Simulation summary

According to r2SCAN, Li2ZnGeSe4 (Pc) has a volume of 23.4 Å³ per atom. In the lab, it shows a volume of 23.15 Å³/atom (296 K, diffraction). According to r2SCAN, RbCuF4 (Pmmn) has a density of 4.34 g/cm³, an energy above competing phases of -21 meV/atom and a cohesive energy of 3.56 eV/atom. According to HSE06, Cs2TlInF6 (Fm-3m) has a volume of 21.8 Å³ per atom. At the r2SCAN level, Rb3NaCoH6 (R-3m) shows a Bader charge of H of -0.52 e. At the PBEsol level, LaGe2 (P-3m1) shows a computed band gap of 0.00 eV. Experiment gives LaGe2 (ThSi2 type (tI12), I41/amd) a band gap of 0 eV (a metal, no gap). According to r²SCAN+U ΔSCF, scaled to measurement, SrLu2O2F4 (P-3m1) has an energy of Eu²⁺'s lowest 4f-5d absorption of 2.95 eV. According to PBE, CaZn (Cmcm) has a formation energy of -0.25 eV per atom. At the r²SCAN+rVV10 level, CaIBr (I4/m) shows a volume of 40.2 Å³ per atom. At the r2SCAN level, UPtAs (P6_3/mmc) shows a size of the spin polarisation at Fermi level of 59 %. At the r²SCAN+rVV10 level, PdCl2 (P4_2/mnm) shows a volume of 24.6 Å³ per atom. Experimentally, PdCl2 (Pnnm) has a volume of 23.33 Å³/atom (diffraction). According to r2SCAN, Sc3Zr2Ru2Al3 (I4/mmm) has a magnetic moment of 0.00 μB per atom. According to PBE, La4Pd3Sb8 (P-42m) has a formation energy of -0.88 eV per atom. According to r²SCAN+rVV10, MgIn2S4 (R-3m) has a magnetic moment of 0.00 μB per atom. At the r²SCAN+rVV10 level, CsCaBi (P-62m) shows a computed band gap of 0.00 eV. According to vdW-DF-cx, Bi5Br7 (Cm) has a volume of 34.7 Å³ per atom. At the r²SCAN+rVV10 level, hessite (Ag2Te) shows a bulk modulus of 38 GPa. In the lab, Ag2Te (P21/c) shows a bulk modulus of 66.48 GPa (monoclinic beta-Ag2Te, powder, 300 K, high-pressure XRD). According to PBE, NdTeI (Pmmn) (remark: 4f levels left out) has a computed band gap of 1.63 eV. According to r²SCAN+rVV10, Cs2KP (Pmmn) has a computed band gap of 0.81 eV. At the HSEsol level, MgAl2Se4 (P-3m1) shows a computed band gap of 0.25 eV. At the r2SCAN level, CuHgO2 (P2_1/c) shows a largest atomic moment of 0.60 μB, a magnetisation of 0.00 T and a lead of parallel spins over the best other order of -27 meV per magnetic atom. According to r2SCAN, YOs2C2 (P-3m1) has a magnetic moment of 0.00 μB per atom. At the r²SCAN+D4 level, GeH2Br2 (C2/c) shows a magnetic moment of 0.00 μB per atom. According to vdW-DF3-opt2, CuPO4 (C2/c) has a mean voltage with Li down to 1.5 V of 3.68 V, a capacity for Li down to 1.5 V of 507 mAh/g and a share of the capacity that fully reducing Cu could supply of 100 %. At the HSE06 level, SrCdI4 (C2/m) shows a computed band gap of 3.24 eV.